* CaCu2O2 [I41/amd], at 5 GPa: PET-MAD-S 1.6+D3(BJ) (machine-learned potential) volume 12.1 Å³/atom
* RuV3O8 [Pmmm]: DFT-PBEsol volume 9.7 Å³/atom
* germanium monoxide [P4/nmm]: rev-vdW-DF2 volume 14.3 Å³/atom
* LiBiHfTiO6 [F-43m], at 3 GPa: DFT-PBEsol volume 12.1 Å³/atom
* Y2CdS4 thiospinel: DFT (LDA) volume 24.0 Å³/atom
* ZrSiGe2 [Amm2]: DFT (LDA) volume 19.9 Å³/atom
* Ba3AlPO7 [P63mc]: DFT-r2SCAN volume 17.6 Å³/atom
* ordered In0.5Al0.5N [P-6m2]: DFT-r2SCAN volume 12.6 Å³/atom
* face-centered cubic thorium, I4/mmm before relaxation: DFT (LDA) volume 29.9 Å³/atom; vs observed: volume = 32.86 Å³/atom (diffraction)
* In2ZrN2S2 [P-6m2], at 8 GPa: DFT-PBE volume 17.0 Å³/atom
* Ag2InGaTe4 [Fmm2]: DFT-PBE volume 33.3 Å³/atom
* H2SnMoO6 [R-3]: PET-OMAD-S (machine-learned potential) volume 8.8 Å³/atom
* PtPdGeSi [P21/m], -0.5% isotropic strain within the (100) plane: DFT-r2SCAN volume 15.6 Å³/atom
* GeSi2N4 [Pm]: GFN1-xTB (tight binding) volume 11.8 Å³/atom
* CaFeF4 [I4/mcm]: DFT-PBEsol volume 12.6 Å³/atom
* In4P2AsSb [R3m], +0.8% isotropic strain within the (0001) plane: DFT-PBE volume 30.0 Å³/atom